Within r²SCAN, hexagonal YCo$_{6}$P$_{4}$ (10-10) in P-6m2 is found to have a surface energy of 1.71 J/m².
tetragonal ordered In$_{0.875}$Ga$_{0.125}$As in P-4m2 was studied in HSE06+D3, where its total magnetic moment per atom equals 0.00 Bohr magnetons per atom.
wolframite-type MgWO$_{4}$ in P2/c was studied in r²SCAN0, where its formation energy per atom equals -2.61 eV per atom. When it is measured, the formation enthalpy is -1518 kJ/mol.
trigonal CaPt$_{6}$B$_{4}$ in P-3m1 was studied in r²SCAN, where its calculated density equals 12.23 g cm⁻³, its energy above the convex hull of competing phases equals 84 meV/atom, its cohesive energy equals 5.99 eV per atom and its density of states at the Fermi level equals 0.28 per eV per atom.
Within r²SCAN, orthorhombic ordered TiGe$_{0.5}$Si$_{1.5}$ in C222$_{1}$ is found to have a mean atomic volume of 14.4 Å3/atom.
tetragonal MgNb$_{2}$O$_{6}$ in P4$_{2}$/mnm was studied in r²SCAN, where its calculated density equals 4.95 g cm⁻³, its energy above the convex hull of competing phases equals 36 meV/atom and its cohesive energy equals 6.47 eV per atom. Measurements on MgNb2O6 (columbite, Pbcn) find a density of 5.04 g/cm³.
ZrBi in P63/mmc was studied in r²SCAN, where its total magnetic moment per atom equals 0.00 Bohr magnetons per atom.
orthorhombic YScO$_{3}$ (010) in Pnma was studied in r²SCAN, where its surface energy equals 1.43 J/m².
Within HSE06, monoclinic Ag$_{2}$ZrF$_{7}$ in C2/c is found to have a computed band gap E$_{g}$ of 0.75 eV.
orthorhombic Ni$_{4}$Nb$_{2}$O$_{9}$ in Pbcn was studied in r²SCAN+U+rVV10, where its mean atomic volume equals 10.5 Å3/atom. In the lab, Ni4Nb2O9 (Pbcn) shows a volume of 10.57 Å³/atom (diffraction).
Within r²SCAN, triclinic AsTeS$_{2}$ in P1 is found to have a r2SCAN-calculated ε$_{inf}$ of 5.36.
Within r²SCAN, Zr2PtSi2 in C2/m is found to have a computed band gap E$_{g}$ of 0.00 eV.